Simulation summary

We ran r2SCAN+rVV10 on C18H6F18N2 (space group P-1) and found that its EFG tensor eigenvalue V$_{zz}$ for N is -10.0 ×10²¹ V/m², its EFG asymmetry parameter η at the N site is 0.32, its absolute value of eQV_zz/h at the nitrogen nucleus is 4.96 MHz and its highest zero-field quadrupole resonance frequency of the N nuclei is 4.11 MHz.
We ran r2SCAN on NbFe$_{2}$B$_{4}$ (space group Immm, #71) and found that its EFG tensor eigenvalue V$_{zz}$ for Nb is -4.92 ×10²¹ V/m², its EFG asymmetry parameter η at the Nb site is 0.75, its absolute value of eQV_zz/h at the niobium nucleus is 38.1 MHz, its highest zero-field quadrupole resonance frequency of the Nb nuclei is 6.04 MHz, its EFG tensor eigenvalue V$_{zz}$ for Fe is -5.72 ×10²¹ V/m² and its EFG asymmetry parameter η at the Fe site is 0.54.
We ran r2SCAN on magnesium difluoride (MgF$_{2}$) (space group I4$_{1}$/amd, #141) and found that its EFG tensor eigenvalue V$_{zz}$ for Mg is 0.26 ×10²¹ V/m², its EFG asymmetry parameter η at the Mg site is 0.00, its absolute value of eQV_zz/h at the magnesium nucleus is 1.25 MHz, its highest zero-field quadrupole resonance frequency of the Mg nuclei is 0.374 MHz, its EFG tensor eigenvalue V$_{zz}$ for F is -4.23 ×10²¹ V/m² and its EFG asymmetry parameter η at the F site is 0.59. Measurements on MgF2 (P42/mnm) find a field gradient asymmetry of 0.32 (for Mg, at the Mg site, by nuclear magnetic resonance, on a powder) and a quadrupole coupling of 3.51 MHz (for Mg, for ²⁵Mg, by nuclear magnetic resonance, on a powder).
We ran r2SCAN on Zr5Te4 (space group I4/m) and found that its EFG tensor eigenvalue V$_{zz}$ for Te is 5.81 ×10²¹ V/m² and its EFG asymmetry parameter η at the Te site is 0.08.
We ran r2SCAN+rVV10 on Ba6AsP2N (space group P21/c) and found that its EFG tensor eigenvalue V$_{zz}$ for As is 6.37 ×10²¹ V/m², its EFG asymmetry parameter η at the As site is 0.19, its absolute value of eQV_zz/h at the arsenic nucleus is 47.9 MHz, its highest zero-field quadrupole resonance frequency of the As nuclei is 24.1 MHz, its EFG tensor eigenvalue V$_{zz}$ for P is -1.87 ×10²¹ V/m² and its EFG asymmetry parameter η at the P site is 0.43.
We ran r2SCAN on Ru2PdGa4 (space group I4/mmm) and found that its EFG tensor eigenvalue V$_{zz}$ for Ru is 4.60 ×10²¹ V/m², its EFG asymmetry parameter η at the Ru site is 0.65, its absolute value of eQV_zz/h at the ruthenium nucleus is 51.2 MHz, its highest zero-field quadrupole resonance frequency of the Ru nuclei is 14.4 MHz, its EFG tensor eigenvalue V$_{zz}$ for Pd is 10.8 ×10²¹ V/m² and its EFG asymmetry parameter η at the Pd site is 0.00.
We ran r2SCAN on Ba$_{2}$CaO$_{2}$Cl$_{2}$ (space group I4/mmm, #139) and found that its EFG tensor eigenvalue V$_{zz}$ for Ba is 0.043 ×10²¹ V/m², its EFG asymmetry parameter η at the Ba site is 0.00, its absolute value of eQV_zz/h at the barium nucleus is 0.243 MHz, its highest zero-field quadrupole resonance frequency of the Ba nuclei is 0.121 MHz, its EFG tensor eigenvalue V$_{zz}$ for Ca is 9.95 ×10²¹ V/m² and its EFG asymmetry parameter η at the Ca site is 0.00.
When Y2Ni4CuGe3 (space group P-4m2) is calculated with r2SCAN, the EFG tensor eigenvalue V$_{zz}$ for Y is 1.09 ×10²¹ V/m², the EFG asymmetry parameter η at the Y site is 0.62, the EFG tensor eigenvalue V$_{zz}$ for Cu is 2.72 ×10²¹ V/m², the EFG asymmetry parameter η at the Cu site is 0.00, the absolute value of eQV_zz/h at the copper nucleus is 14.5 MHz and the highest zero-field quadrupole resonance frequency of the Cu nuclei is 7.23 MHz.
We ran r2SCAN on Pt$_{9}$InGa$_{2}$ (space group P4/mmm, #123) and found that its EFG tensor eigenvalue V$_{zz}$ for In is 1.74 ×10²¹ V/m², its EFG asymmetry parameter η at the In site is 0.00, its absolute value of eQV_zz/h at the indium nucleus is 32.6 MHz, its highest zero-field quadrupole resonance frequency of the In nuclei is 5.43 MHz, its EFG tensor eigenvalue V$_{zz}$ for Ga is -0.43 ×10²¹ V/m² and its EFG asymmetry parameter η at the Ga site is 0.00.
When arsenic (As) (space group P-3m1, #164) is calculated with r2SCAN+rVV10, the EFG tensor eigenvalue V$_{zz}$ for As is -9.65 ×10²¹ V/m², the EFG asymmetry parameter η at the As site is 0.00, the absolute value of eQV_zz/h at the arsenic nucleus is 72.6 MHz and the highest zero-field quadrupole resonance frequency of the As nuclei is 36.3 MHz. In experiments on As (R-3m), the quadrupole coupling is 45.444 MHz (for As, for ⁷⁵As, at 298 K, by nuclear quadrupole resonance, on a polycrystal) and the NQR frequency is 22.72 MHz (for As, for ⁷⁵As, at room temperature, by pulsed nuclear quadrupole resonance, on a powder).
We ran r2SCAN on LaY$_{2}$Ni$_{2}$B$_{2}$N$_{3}$ (space group I4/mmm, #139) and found that its EFG tensor eigenvalue V$_{zz}$ for La is 10.2 ×10²¹ V/m², its EFG asymmetry parameter η at the La site is 0.00, its absolute value of eQV_zz/h at the lanthanum nucleus is 50.7 MHz, its highest zero-field quadrupole resonance frequency of the La nuclei is 10.9 MHz, its EFG tensor eigenvalue V$_{zz}$ for Y is 0.20 ×10²¹ V/m² and its EFG asymmetry parameter η at the Y site is 0.00.
When Ti$_{5}$Ta$_{2}$FeCo$_{2}$ (space group P4/mbm, #127) is calculated with r2SCAN, the EFG tensor eigenvalue V$_{zz}$ for Co is 7.50 ×10²¹ V/m², the EFG asymmetry parameter η at the Co site is 0.13, the absolute value of eQV_zz/h at the cobalt nucleus is 76.1 MHz and the highest zero-field quadrupole resonance frequency of the Co nuclei is 16.3 MHz.
We ran r2SCAN+rVV10 on Ce$_{2}$H$_{2}$BrCl$_{3}$ (space group P3m1, #156) and found that its EFG tensor eigenvalue V$_{zz}$ for Br is 2.52 ×10²¹ V/m², its EFG asymmetry parameter η at the Br site is 0.11, its absolute value of eQV_zz/h at the bromine nucleus is 18.8 MHz and its highest zero-field quadrupole resonance frequency of the Br nuclei is 9.43 MHz.
We ran r2SCAN on CaGa2GeO6 (space group C2/c) and found that its EFG tensor eigenvalue V$_{zz}$ for Ca is 4.00 ×10²¹ V/m², its EFG asymmetry parameter η at the Ca site is 0.77, its absolute value of eQV_zz/h at the calcium nucleus is 3.94 MHz, its highest zero-field quadrupole resonance frequency of the Ca nuclei is 0.791 MHz, its EFG tensor eigenvalue V$_{zz}$ for Ga is -2.45 ×10²¹ V/m² and its EFG asymmetry parameter η at the Ga site is 0.32.
We ran r2SCAN on LaPdAsO (space group P4/nmm, #129) and found that its EFG tensor eigenvalue V$_{zz}$ for La is 10.2 ×10²¹ V/m², its EFG asymmetry parameter η at the La site is 0.00, its absolute value of eQV_zz/h at the lanthanum nucleus is 50.8 MHz, its highest zero-field quadrupole resonance frequency of the La nuclei is 10.9 MHz, its EFG tensor eigenvalue V$_{zz}$ for As is 2.72 ×10²¹ V/m² and its EFG asymmetry parameter η at the As site is 0.00.
We ran r2SCAN on HfPd$_{5}$ (space group C2/m, #12) and found that its EFG tensor eigenvalue V$_{zz}$ for Hf is 6.13 ×10²¹ V/m², its EFG asymmetry parameter η at the Hf site is 0.38, its absolute value of eQV_zz/h at the hafnium nucleus is 499 MHz and its highest zero-field quadrupole resonance frequency of the Hf nuclei is 105 MHz.
When La$_{3}$CBr$_{5}$ (space group C2/c, #15) is calculated with r2SCAN+rVV10, the EFG tensor eigenvalue V$_{zz}$ for C is 0.61 ×10²¹ V/m² and the EFG asymmetry parameter η at the C site is 0.43.
When KMgPO$_{4}$·H$_{2}$O (space group Pmn2$_{1}$, #31) is calculated with r2SCAN, the EFG tensor eigenvalue V$_{zz}$ for K is -1.57 ×10²¹ V/m², the EFG asymmetry parameter η at the K site is 0.12, the absolute value of eQV_zz/h at the potassium nucleus is 2.28 MHz, the highest zero-field quadrupole resonance frequency of the K nuclei is 1.15 MHz, the EFG tensor eigenvalue V$_{zz}$ for Mg is -0.43 ×10²¹ V/m² and the EFG asymmetry parameter η at the Mg site is 0.64.
When BiNiO(AsO$_{4}$) (space group P-1, #2) is calculated with r2SCAN+U, the EFG tensor eigenvalue V$_{zz}$ for Bi is -74.8 ×10²¹ V/m², the EFG asymmetry parameter η at the Bi site is 0.37, the absolute value of eQV_zz/h at the bismuth nucleus is 763 MHz, the highest zero-field quadrupole resonance frequency of the Bi nuclei is 126 MHz, the EFG tensor eigenvalue V$_{zz}$ for Ni is 2.55 ×10²¹ V/m² and the EFG asymmetry parameter η at the Ni site is 0.24.
We ran r2SCAN on Sc$_{3}$Pd$_{2}$Al$_{3}$ (space group P-62m, #189) and found that its EFG tensor eigenvalue V$_{zz}$ for Sc is 2.37 ×10²¹ V/m², its EFG asymmetry parameter η at the Sc site is 0.19, its absolute value of eQV_zz/h at the scandium nucleus is 12.6 MHz, its highest zero-field quadrupole resonance frequency of the Sc nuclei is 2.69 MHz, its EFG tensor eigenvalue V$_{zz}$ for Pd is 11.9 ×10²¹ V/m² and its EFG asymmetry parameter η at the Pd site is 0.00.
When ordered NaIn$_{0.5}$Ga$_{1.5}$I$_{3}$ (space group C2/m, #12) is calculated with r2SCAN+rVV10, the EFG tensor eigenvalue V$_{zz}$ for Na is -0.171 ×10²¹ V/m², the EFG asymmetry parameter η at the Na site is 0.08, the absolute value of eQV_zz/h at the sodium nucleus is 0.430 MHz, the highest zero-field quadrupole resonance frequency of the Na nuclei is 0.215 MHz, the EFG tensor eigenvalue V$_{zz}$ for In is 1.94 ×10²¹ V/m² and the EFG asymmetry parameter η at the In site is 0.52.
We ran r2SCAN+U on CrSn(SO4)2 (space group C2/m) and found that its EFG tensor eigenvalue V$_{zz}$ for Cr is -9.37 ×10²¹ V/m², its EFG asymmetry parameter η at the Cr site is 0.11, its absolute value of eQV_zz/h at the chromium nucleus is 34.0 MHz, its highest zero-field quadrupole resonance frequency of the Cr nuclei is 17.0 MHz, its EFG tensor eigenvalue V$_{zz}$ for Sn is -6.32 ×10²¹ V/m² and its EFG asymmetry parameter η at the Sn site is 0.35.
When C$_{6}$H$_{13}$FO$_{5}$ (space group P2$_{1}$, #4) is calculated with r2SCAN+rVV10, the EFG tensor eigenvalue V$_{zz}$ for F is 27.3 ×10²¹ V/m² and the EFG asymmetry parameter η at the F site is 0.06.
When VNiGa2 (space group P4/mmm) is calculated with r2SCAN, the EFG tensor eigenvalue V$_{zz}$ for V is 0.70 ×10²¹ V/m², the EFG asymmetry parameter η at the V site is 0.00, the absolute value of eQV_zz/h at the vanadium nucleus is 0.875 MHz, the highest zero-field quadrupole resonance frequency of the V nuclei is 0.188 MHz, the EFG tensor eigenvalue V$_{zz}$ for Ni is 2.79 ×10²¹ V/m² and the EFG asymmetry parameter η at the Ni site is 0.00.